First-principles data

VBaO₂S [No. 123] by CHGNet 0.3.0 (machine-learned potential) → elastic constant C44 21.51 GPa, Poisson's ratio (Hill average) 0.287, longitudinal speed of sound in a polycrystal 5.376 km/s, transverse speed of sound in a polycrystal 2.939 km/s, elastic Debye temperature 383.8 K
ordered In₀.₅Ga₀.₅S, ultrathin sheet by HSEsol → calculated smallest direct gap 2.698 eV
ordered Si₀.₅Ge₀.₅ [No. 9], -1% biaxial strain in the (010) plane by PBE → calculated band gap 0.40 eV [experimental value: Si0.5Ge0.5 (alloy, amorphous): optical gap = 1.45 eV (film, hydrogenated a-Si,Ge:H, about 50 at.% Ge, glow discharge, Tauc plot)]
GeSi₂ [No. 164], +3.6% biaxial strain in the (0001) plane, other dimensions held by GW (G0W0 from PBE) → calculated smallest direct gap 1.021 eV
CrNb3S6 [P6322], spins alternating (0001) planes by PBE → net moment 0.00 μB per atom [experimental value: CrNb3S6 (P6322): saturation moment per atom = 0.27 μB (magnetometry)]
rock-salt CsCl [Fm-3m], -1% uniaxial strain along [110] by PBEsol → energy relative to the unstrained cell 0.166 meV/atom, uniaxial stress, positive in tension -0.126 GPa
MnSi [P63/mmc] by SCAN (remark: doubtful: it includes the strain energy of another functional's geometry) → energy of formation 0.21 eV per atom [experimental value: MnSi (P213): formation enthalpy = -58.8 kJ/mol (298 K)]
Al₃TiC₃ [No. 194], +1% biaxial strain in the (0001) plane by PBE → volume 11.2 Å³ per atom
aluminum antimonide [No. 216] by optB86b-vdW → bulk modulus 52 GPa [experimental value: bulk modulus = 58.1 GPa]
Cu₃AgCo [No. 44], -1% uniaxial strain along [010] by PBE → volume 13.0 Å³ per atom
CoRu [No. 221] by vdW-DF (remark: doubtful: it includes the strain energy of another functional's geometry) → energy relative to the Pm structure 152.8 meV/atom
Al₂ZnCuBe₂ [No. 6] by r2SCAN → density of states within about 0.4 eV of the Fermi level 0.229 states/eV per atom